Simulation summary

HfPt3In5 [P3m1] was studied in r2SCAN, where its cell volume per atom equals 21.8 Å^3/atom. NiLaB [Pbca, No. 61] was studied in r2SCAN, where its cell volume per atom equals 17.1 Å^3/atom. BiMnSiO5 [C2/c] was studied in HSE06, where its cell volume per atom equals 12.0 Å^3/atom. Within r2SCAN+rVV10, Bi4In3CdLi [P-43m, No. 215] is found to have a cell volume per atom of 34.0 Å^3/atom. Within r2SCAN, AlF3 [Pnma] is found to have a cell volume per atom of 9.9 Å^3/atom. When AlF3 (R-3c) is measured, the volume is 10.92 Å³/atom (diffraction). Within r2SCAN, InGeO [Fm-3m] is found to have a cell volume per atom of 24.6 Å^3/atom. Within r2SCAN+rVV10, NbTi3P5 [P-3m1, No. 164] is found to have a cell volume per atom of 15.6 Å^3/atom. Within r2SCAN, Zn2NaPo2 [C2/m, No. 12] (spin-unpolarized) is found to have a cell volume per atom of 33.5 Å^3/atom. Within r2SCAN+rVV10, VIr2O7 [Immm, No. 71] is found to have a cell volume per atom of 11.4 Å^3/atom. ZnLaSiSb [Imm2, No. 44] was studied in r2SCAN+rVV10, where its cell volume per atom equals 23.5 Å^3/atom. Mg3SiPN5 [P212121] was studied in r2SCAN+rVV10, where its cell volume per atom equals 10.7 Å^3/atom. Ni6NdCa [R3m, No. 160] was studied in r2SCAN, where its cell volume per atom equals 14.4 Å^3/atom.